DFT results

Calculations on a sheet of WNBr with GGA-PBE yield an average nearest-neighbor distance of 2.257 Å, a height difference Δz between the highest and lowest atoms of 2.824 Å, an a of 3.203 Å and an average nearest-neighbor distance at the 3-coordinate W site of 2.003 Å.

With LAK, we obtain for a 2D slab of molybdenum selenide MoSe2 an electron affinity χ of 4.08 eV.

With TPSS, we obtain for HfSiO4 in Imm2 a formation energy per atom of -3.11 eV atom⁻¹. Experiment gives HfSiO4 (I41/amd) a formation enthalpy of -2050 kJ/mol (powder, 298 K, drop solution calorimetry).

Calculations on 6H-SiC in P63mc (+1.6% biaxial strain in the (0001) plane, other dimensions held) with GGA-PBE yield an average nearest-neighbor distance of 1.910 Å, a smallest first-neighbour distance of carbon of 1.908 Å and a maximum first-shell bond length around carbon of 1.924 Å.